DFT results

compound; space group; system; observed; method; average volume per atom [Å^3/atom]
GaIn₂Y₂N₅; R3̄m, rhombohedral; -; -; CHGNet 0.3.0 (machine-learned potential); 13.1
RuB; P6̄m2, hexagonal; +2% biaxial strain in the (10-10) plane; -; SCAN; 10.2
YRbTe₂; R3̄m, rhombohedral; -; -; PBEsol; 35.9
InAsS₃; C2/m, monoclinic; -; -; rVV10; 23.5
cubic ZnKF₃; -; at 5 GPa; ZnKF3 (Pm-3m) at ambient pressure: volume = 13.29 Å³/atom (diffraction); r2SCAN; 12.6
W₂Nb₃; Fmmm, orthorhombic; -; -; HSE06; 16.9
AlZn₃Ag₂; R3̄m, rhombohedral; -; -; r2SCAN; 15.4
ordered Sn₀.₅Ge₀.₂₅Si₀.₂₅; C2, monoclinic; +2.4% uniaxial strain along [100]; -; LAK; 29.6
cubic spinel Ge₃N₄; -; -; -; r2SCAN; 9.9
Al₉IrMo₂; P312, trigonal; -; -; MS-PBEl; 15.1
beta-Nb₂C; -; -; -; PBEsol; 13.7
KLaTi2O6; C2/m; -; -; r2SCAN; 16.9
L12 Pd₃Pt; -; -; -; rSCAN; 15.0
n = 2 Ruddlesden–Popper Ti₂Sr₃O₇; -; -0.8% biaxial strain in the (001) plane; unstrained Ti2Sr3O7 (I4/mmm): volume = 12.92 Å³/atom (diffraction); rigid-ion Morse (force field); 13.0
Zn₃Cd₃S₂Se₄; P3m1, trigonal; +0.8% uniaxial strain along [1-100]; -; PBEsol; 24.1
HP-clinoenstatite MgSiO₃; -; at 8 GPa; MgSiO3 (Pbca) at ambient pressure: volume = 10.41 Å³/atom (diffraction); PET-MAD-S 1.6 (machine-learned potential); 9.5